Simulation summary

| Crystal | Space group | measured | Functional | Result |
|---|---|---|---|---|
| Magnéli phase V4O7 | - | a = 5.504 Å (four-circle X-ray diffraction, on the paper's own axes) | rVV10 | a-axis length 5.569 Å; b 6.835 Å; c-axis lattice parameter 7.062 Å; α 64.46 deg; lattice parameter β 70.73 deg; angle between the a and b axes 75.31 deg |
| B1 LaSe | - | a = 6.067 Å (fcc) | HSEsol | a-axis length 6.023 Å |
| tetragonal Mo5Si3 | I4/mcm | a = 9.59, c = 4.87 Å (D8m) | AM05 | a-axis length 9.593 Å; c-axis lattice parameter 4.859 Å |
| orthorhombic CsGdHgSe3 | Cmcm | a = 4.276, b = 15.877, c = 11.114 Å (153 K, diffraction, on the paper's own axes) | GGA-PBE | a-axis length 4.347 Å; b 16.365 Å; c-axis lattice parameter 11.240 Å |